## ZnN2F2 in C2/m
HSE06+D3(BJ) results
computed band gap Eg: 7.3 eV

## Mg4SSe3 in #121
HSE06 results
computed band gap Eg: 3.8 eV

## Zn3S2Te in #119
HSE06 results
computed band gap Eg: 2.2 eV

## BaFCl in #129, on the lattice of EuFCl
r²SCAN results
computed band gap Eg: 5.5 eV

## Zn3AuCa in #107
optB86b-vdW results
computed band gap Eg: 0.0 eV

## Be2ZnCdS4 in Pc, on the lattice of Be2ZnCdSe4
SCAN results
computed band gap Eg: 2.8 eV

## Bi4O7 in P-1, -1% biaxial strain in the (001) plane
PBEsol results
computed band gap Eg: 1.0 eV
observed: unstrained Bi4O7 (P-1): band gap 1.82 eV (powder, UV-vis diffuse reflectance)

## GaInAsP in #115, +1.5% uniaxial strain along [001], other dimensions held
HISS results
computed band gap Eg: 1.5 eV

## LiSnP in P63mc
HSE06 results
computed band gap Eg: 0.0 eV

## GaInCu2Ti2 in #187
HSE06 results
computed band gap Eg: 0.0 eV

## PdZn4La in #216
HISS results
computed band gap Eg: 0.0 eV

## TiPdNiSn in F-43m
HSE06 results
computed band gap Eg: 0.0 eV